DFT results

## GaAl3N3As (space group No. 156)
BEEF-vdW results
volume: 14.3 Å³ per atom

## Y6Pd2LiHg3 (space group No. 107)
DFT-LDA results
volume: 21.9 Å³ per atom

## CsAu3S2 (space group No. 164)
DFT (r2SCAN) results
volume: 30.0 Å³ per atom
observed: volume 28.11 Å³/atom (diffraction)

## Hf3TiCN3 (space group No. 221)
DFT (PBEsol) results
volume: 11.2 Å³ per atom

## Ag2GeS3 (space group No. 44)
DFT (PBEsol) results
remark: doubtful: it relaxed to a cell whose proportions differ from the given one's by over 8%
volume: 21.6 Å³ per atom
observed: Ag2GeS3 (Cmc21): volume 22.06 Å³/atom (diffraction)

## VAl (space group No. 11)
r2SCAN+rVV10+SOC results
volume: 14.0 Å³ per atom

## RuPtCuAl3 (space group No. 139)
HISS results
volume: 13.2 Å³ per atom

## antiperovskite La3AlC
DFT (PBEsol) results
volume: 27.0 Å³ per atom

## Sc5YN6 (space group No. 10)
r2SCAN0 results
volume: 11.8 Å³ per atom

## V2Fe (space group No. 164)
r2SCAN-L results
volume: 12.0 Å³ per atom

## Bi2S2Te (space group No. 12), uniaxial strain ε = -0.75% along [100]
HSE06+D3(BJ) results
volume: 27.1 Å³ per atom

## ScAgGa (space group No. 187), uniaxial strain ε = +0.75% along [1-100]
PET-MAD-S 1.6 (machine-learned potential) results
volume: 18.4 Å³ per atom

## CdPbAs2 (space group No. 122)
DFT (r2SCAN) results
volume: 30.0 Å³ per atom

## CdCl2 (space group No. 156)
HSE06+D3(BJ) results
volume: 24.3 Å³ per atom
observed: CdCl2 (R-3m): volume 24.94 Å³/atom (diffraction)

## TiTa2Ge6 (space group C222)
optPBE-vdW results
volume: 16.5 Å³ per atom

## Nb4Pt (space group No. 12)
DFT (r2SCAN) results
volume: 17.2 Å³ per atom

## 2H-ScCuO2 (space group P63/mmc), at 2.5 GPa
DFT-LDA results
volume: 12.0 Å³ per atom
observed: ScCuO2 (P63/mmc) at ambient pressure: volume 12.78 Å³/atom (11 K, diffraction)

## Y2Zr2ZnCd3 (space group No. 107)
DFT (r2SCAN) results
volume: 22.9 Å³ per atom

## NiCuAl (space group No. 63)
DFT (PBEsol) results
volume: 11.6 Å³ per atom

## MgTe (space group No. 166), biaxially strained by +1% in the (0001) plane
r2SCAN+D4 results
volume: 33.9 Å³ per atom
observed: unstrained MgTe (P63mc): volume 33.00 Å³/atom (diffraction)

## Al2B3As3Sb2 (space group No. 44), external pressure of 8 GPa
hybrid DFT (HSE06) results
volume: 17.6 Å³ per atom

## AtI3 (space group No. 36)
PET-MAD-S 1.6+D3(BJ) (machine-learned potential) results
volume: 45.6 Å³ per atom

## Sn2GePb5 (space group Cmm2), +1% biaxial strain in the (001) plane
DFT (r2SCAN) results
volume: 38.0 Å³ per atom

## CdSn4S5 (space group No. 79)
SevenNet-l3i5 (machine-learned potential) results
volume: 24.7 Å³ per atom

## BaZrAs2O8 (space group No. 147)
hybrid DFT (HSE06) results
volume: 16.2 Å³ per atom

## Nb2WAl (space group Fm-3m)
DFT (r2SCAN) results
volume: 16.9 Å³ per atom

## RbSrCO3F (space group No. 187)
DFT (r2SCAN) results
volume: 16.7 Å³ per atom
observed: volume 16.65 Å³/atom (293 K, diffraction)

## BaMg2AgZn (space group No. 107)
DFT-LDA results
volume: 24.2 Å³ per atom

## Ba2SeH2 (space group No. 164)
DFT (PBEsol) results
volume: 26.3 Å³ per atom

## Sc2TiS4 (space group No. 65)
HSE12s results
volume: 19.0 Å³ per atom

## Nb2Ru (space group No. 123)
DFT (r2SCAN) results
volume: 16.5 Å³ per atom

## ScSi (space group Pnma)
DFT (r2SCAN) results
volume: 18.1 Å³ per atom